rhombohedral iron palladium (R-3m, no. 166) (-2% (10-10) biaxial strain) was studied in MEAM (force field), where its volume equals 13 Å³ per atom.
Within DFT (PBEsol), wurtzite aluminum phosphide (P63mc, no. 186) (at 8 gigapascals) is found to have a volume of 19 Å³ per atom.
Within r2SCAN meta-GGA, rhombohedral LiAuCl2 (R-3m, no. 166) is found to have a volume of 19 Å³ per atom.
trigonal ScYAl2O6 (P-3m1, no. 164) (+1.6% (11-20) biaxial strain) was studied in SevenNet-l3i5 (machine-learned potential), where its volume equals 11 Å³ per atom.
Within GFN1-xTB (tight binding), trigonal Sn5Ge3Si4 (P3m1, no. 156) (-1.5% strain applied along the [1-100] axis) is found to have a volume of 27 Å³ per atom.
When VN (Fm-3m) is measured, the volume is 8.77 Å³/atom (diffraction). Within SevenNet-0 (machine-learned potential), VN (F-43m) is found to have a volume of 11 Å³ per atom.
CrFeCoSi (F-43m) was studied in DFT-LDA (remark: doubtful), where its volume equals 10 Å³ per atom.
Within DFT (PBEsol), tetragonal Pb2SSe (P4/nmm, no. 129) (+0.75% (001) biaxial strain) is found to have a volume of 27 Å³ per atom.
Within MACE-MPA-0 (machine-learned potential), SnGe3Si2N8 (Pm) (+2.4% uniaxial strain along [100]) is found to have a volume of 13 Å³ per atom.
Measurements on SiO2 (P41212) find a volume of 14.36 Å³/atom (301 K, diffraction). low cristobalite (silica) was studied in MACE-MPA-0 (machine-learned potential), where its volume equals 16 Å³ per atom.
Ti2PdPtSi4 (Pm) was studied in DFT (PBEsol), where its volume equals 15 Å³ per atom.
NbSi3C4 (P3m1) was studied in MACE-MPA-0 (machine-learned potential), where its volume equals 12 Å³ per atom.
Within r2SCAN+D3(BJ), tetragonal Na4SSe (P4/mmm, no. 123) (+2% (001) biaxial strain) is found to have a volume of 25 Å³ per atom.
Within SevenNet-l3i5 (machine-learned potential), AgCrZrSe4 (P2/m) is found to have a volume of 24 Å³ per atom.
rhombohedral Zr5C2N3 (R-3m, no. 166) (-3% (0001) biaxial strain) was studied in r2SCAN meta-GGA, where its volume equals 12 Å³ per atom.
Within DFT (PBEsol), HfTaMoC3 (P3m1) is found to have a volume of 11 Å³ per atom.
tetragonal BiPb2SbO6 (P4/mmm, no. 123) (at 4 gigapascals) was studied in DFT (PBE), where its volume equals 15 Å³ per atom.
Within PET-MAD-S 1.6+D3(BJ) (machine-learned potential), Ca3BiTaO7 (I4mm) (at 1 GPa) is found to have a volume of 16 Å³ per atom.
YHfFe4 (F-43m) (no spin) was studied in DFT (PBEsol), where its volume equals 14 Å³ per atom.
monoclinic As2Sb2SeTe5 (Pm, no. 6) (+1% (001) biaxial strain) was studied in PBE+D3(BJ), where its volume equals 29 Å³ per atom.
When SrZrO3 (Pnma) is measured, the volume is 13.79 Å³/atom (diffraction). tetragonal perovskite strontium zirconate was studied in DFT (PBEsol), where its volume equals 14 Å³ per atom.
As measured, unstrained MnS (F-43m) has a volume of 21.95 Å³/atom (diffraction). Within SevenNet-0 (machine-learned potential), rhombohedral manganese sulfide (R-3m, no. 166) (-1.2% (0001) biaxial strain) is found to have a volume of 17 Å³ per atom.
Within DFT (PBEsol), rhombohedral GdAs2AlO6 (R3, no. 146) (at 7.5 gigapascals) is found to have a volume of 12 Å³ per atom.
Mg2MnNi (P63cm) was studied in DFT (PBE), where its volume equals 16 Å³ per atom.